Simulation summary

Calculations on ThTeF2 [No. 59] (-0.8% uniaxial strain along [001]) with PBEsol yield a volume of 18.9 Å³/atom. Calculations on Cd2Zn4S3Se3 [No. 156] with PBEsol yield an elastic Debye temperature of 259.6 K. With PBEsol, we obtain for HfZrTi2Ge2Si6 [C2] a longitudinal speed of sound in a polycrystal of 6.784 km/s, a transverse speed of sound in a polycrystal of 4.158 km/s and an elastic Debye temperature of 550.1 K. Calculations on LaSb2O4Br [P4/mmm] with vdW-DF-cx yield a calculated smallest direct gap of 1.378 eV. With PBEsol, we obtain for KLaIn2Br6 [No. 146] an elastic constant C33 of 11.28 GPa, an elastic constant C44 of 4.15 GPa, a Poisson's ratio (Hill average) of 0.398, a longitudinal speed of sound in a polycrystal of 2.080 km/s, a transverse speed of sound in a polycrystal of 0.856 km/s and an elastic Debye temperature of 85.39 K. Calculations on Mg3RhCu2 [No. 164] with PBEsol (remark: without LO-TO splitting) yield a highest zone-center phonon frequency of 297 cm-1. Calculations on bcc Ru with LDA yield a volume of 13.5 Å³/atom. In the lab, Ru (P63/mmc) shows a volume of 13.55 Å³/atom (diffraction). Calculations on CuF3 [P6322] with PBEsol+DMFT yield a largest lasting moment of a d shell in the paramagnet of 1.789 μB and a largest instantaneous moment of a d shell of 1.838 μB. With r2SCAN, we obtain for TlScF6 [No. 148] (at 10 GPa) a lowest optical phonon at the zone centre (negative if imaginary) of 39.73 cm⁻¹. Calculations on Na2Cu2TiTe4 [No. 12] with MACE-MPA-0 (machine-learned potential) yield a formation energy of -0.59 eV/atom. With PBEsol, we obtain for MgCdSSe [No. 156] (at 3 GPa) a volume of 24.1 Å³/atom. With HSE06+BSE, we obtain for LiTl2GaF6 [No. 164] a binding energy of the lowest direct exciton of 0.829 eV, an energy of the lowest bright exciton of 5.235 eV and a refractive index at 589 nm with excitons of 1.884. Calculations on Si3Ge5 [Pmm2] with SevenNet-l3i5 (machine-learned potential) yield a volume of 22.4 Å³/atom. Calculations on β-WB [No. 63] (-0.5% uniaxial strain along [001]) with HSE06 yield a calculated band gap of 0.00 eV. Measurements on unstrained WB (β, orthorhombic Bf CrB-type, Cmcm) find a band gap of 0 eV (metallic, no gap). With DD-PBE0, we obtain for YZnAsO [No. 129] (on the lattice of LaZnAsO) a calculated band gap of 1.60 eV. When unstrained YZnAsO (P4/nmm) is measured, the band gap is 1.9 eV (optical). Calculations on Tl3VSe4 [No. 217] (+3% biaxial strain in the (111) plane) with r2SCAN yield a lowest optical phonon at the zone centre (negative if imaginary) of 27.65 cm⁻¹, a mean electronic relative permittivity of 7.899 and a long-wavelength refractive index (mean over directions) of 2.810.